Q: What does PBEsol give for Zn2Cd2SSe2Te in P1 (remark: doubtful)?
A: The static dielectric constant is 11.2.

Q: What does r2SCAN give for Ba3SrAu2O4Br2 in No. 8 (on the lattice of Ba3SrAu2O4I2)?
A: The static dielectric constant is 9.7.

Q: What does PBEsol give for Cu2CdTiS4 in I-42m (-0.5% uniaxial strain along [100]) (remark: doubtful)?
A: The static dielectric constant is 14.7.

In experiments on unstrained LuTaO4 (M'-type fergusonite, P2/a, P2/c), the static permittivity is 16.2 (ceramic, 300 K, infrared reflectivity fit).
Task: estimate the r2SCAN result for LuTaO4 in No. 63 (on the lattice of LuVO4).
Answer: static dielectric constant 11.7

Q: What does r²SCAN+D3(BJ) give for Rb2SO2F4 in No. 139?
A: The static dielectric constant is 5.3.

Q: What does PBEsol give for NaAlSnTe2Se2 in No. 5?
A: The static dielectric constant is 10.3.

Q: What does r2SCAN give for Mg2ZnCdS4 in No. 82?
A: The static dielectric constant is 7.5.

Task: estimate the r2SCAN result for MgS2 in No. 166.
Answer: static dielectric constant 8.3

Q: What does r2SCAN give for LiCaCoH6 in No. 216 (-2% biaxial strain in the (110) plane)?
A: The static dielectric constant is 11.3.

Q: What does r2SCAN give for KHI2 in No. 166?
A: The static dielectric constant is 10.1.

Q: What does r2SCAN give for Mg2Zn2STe3 in Cm?
A: The static dielectric constant is 9.1.

Measurements on ZnSe (phase not stated) find a static permittivity of 9.1 (single crystal, low frequency, cubic).
Task: estimate the r2SCAN result for ZnSe in R3m.
Answer: static dielectric constant 9.3

Q: What does PBEsol give for Lu3Se2SF3 in No. 155?
A: The static dielectric constant is 19.2.

Q: What does PBEsol give for Cs4OI2 in No. 139 (remark: doubtful)?
A: The static dielectric constant is 12.8.

Task: estimate the r²SCAN+D3(BJ) result for YScCu2O4 in No. 164.
Answer: static dielectric constant 12.4

Q: What does r2SCAN give for CaCdH2O2F2 in No. 6?
A: The static dielectric constant is 7.2.